Computed values

orthorhombic RhIr₃O₈ (space group Cmmm, orthorhombic) (ε_biax = -1% in the (001) plane) was studied in vdW-DF, where its DOS near E_F (about ±0.4 eV) equals 0.515 states/eV per atom, its elastic strain energy equals 2.935 meV/atom and its mean in-plane stress (negative in compression) equals -4.341 GPa.
orthorhombic ZrGeO₄ (space group Cmmm, orthorhombic) was studied in mBJ, where its theoretical band gap equals 2.90 eV.
Within GGA-PBEsol, trigonal MgZn₃O₄ (space group P3m1, trigonal) (ε_biax = -2.4% in the (0001) plane) is found to have a volume per atom of 11.6 Å3/atom.
orthorhombic Ga₂TeS (space group Fmmm, orthorhombic) (P = 1.5 GPa) was studied in HSE, where its theoretical direct gap E_g,dir equals 0.162 eV.
tetragonal RhPtAl₂ (space group P4/mmm, tetragonal) was studied in SevenNet-0 (machine-learned potential) (remark: doubtful: it relaxed to a cell whose proportions differ from the given one's by over 8%), where its lowest q = 0 optical phonon frequency ν_opt (minus sign if imaginary) equals 81.27 1/cm.
Within PET-OMat-S (machine-learned potential), B2 PtTi (space group Pm-3m) (remark: doubtful: the cell is unstable against strain in DFT) is found to have an elastic stiffness c11 of 159.1 GPa, an elastic stiffness c12 of 188.4 GPa and an elastic stiffness c44 of 43.87 GPa.
Within GGA-PBEsol, beta-Co (Fmmm symmetry prior to relaxation) is found to have a DOS near E_F (about ±0.2 eV) of 1.125 states/eV per atom, a Fermi-surface average of v_F of 3.856 10⁵ m/s, a spin polarisation in the vicinity of the Fermi level of -73.22 %, a largest local spin magnetic moment μ_spin of 1.707 μB and an energy relative to the body-centred cubic (bcc) structure of -95.76 meV/atom. Experimentally, Co (cubic close-packed (fcc), nanocrystalline, Fm-3m) has an ordered moment of 1.8 μB (film, 21.6 nm, for Co, 300 K, SQUID magnetometry).
rhombohedral HgZnTe₂ (space group R3m, rhombohedral) was studied in GGA-PBEsol, where its formation energy per atom equals -0.26 eV atom⁻¹.
Within GGA-PBEsol, L12-ordered Fe₃Pd is found to have a lowest q = 0 optical phonon frequency ν_opt (minus sign if imaginary) of 147.5 1/cm.
Within DFT-LDA, rocksalt HfN (space group Fm3̄m, cubic) (remark: doubtful: it includes the strain energy of another functional's geometry) is found to have a formation energy per atom of -2.26 eV atom⁻¹. Experimentally, it has a formation enthalpy of -88.2 kcal/mol, or -1.91 eV/atom (B1, 298 K).
Zn2SSe (space group P-4m2) was studied in GGA-PBEsol, where its m_e* equals 0.13 m₀.
Within GGA-PBEsol, HgF2 (space group Fm-3m) (remark: without LO-TO splitting) is found to have a highest phonon wavenumber at q = 0 (without LO–TO splitting) of 239 1/cm.